Computed values

In the lab, CaAl2 (Fd-3m) shows a volume of 21.49 Å³/atom (diffraction).
Task: estimate the PBE0 result for C15 CaAl2 in #227.
Answer: volume 21 Å³/atom

Task: estimate the PBE0 result for Ba2SmInSe5 in Cmc21 (remark: 4f levels left out).
Answer: theoretical least direct gap 2.69 eV

In experiments on NaYTe4O10 (P42/nbc), a = 8.934, c = 13.485 Å (298 K, diffraction).
Task: estimate the RPBE result for NaYTe4O10 in #133.
Answer: lattice constant a 9.307 Å and lattice constant c 13.825 Å

In experiments on SeCl4 (C2/c), the formation enthalpy is -188.7 kJ/mol (298 K).
Task: estimate the PBE result for β-SeCl4 (remark: it relaxed far from the starting structure).
Answer: energy of formation -0.4 eV/atom

Task: estimate the revTPSS result for monoclinic Cu2GeS3 in Cc.
Answer: elastic constant C33 127 GPa, elastic constant C44 25.4 GPa and elastic constant C66 35.0 GPa

Measurements on TmTe (Fm-3m) find a bulk modulus of 46.5 GPa (298 K).
Q: What does r²SCAN+U give for rock-salt TmTe in Fm-3m (4f electrons in the valence)?
A: The bulk modulus is 41 GPa.

When NiFe2O4 (Fd-3m) is measured, the ordered moment is 2.22 μB (for Ni, octahedral site, neutron diffraction) and the ordered moment is 4.73 μB (for Fe, octahedral site, neutron diffraction).
Q: What does vdW-DF2 give for inverse spinel NiFe2O4 in #74?
A: The spin moment of Ni is 1.40 μB and the spin moment of Fe is 3.54 μB.

Task: estimate the HSE06 result for antifluorite Rb2S.
Answer: theoretical least direct gap 3.26 eV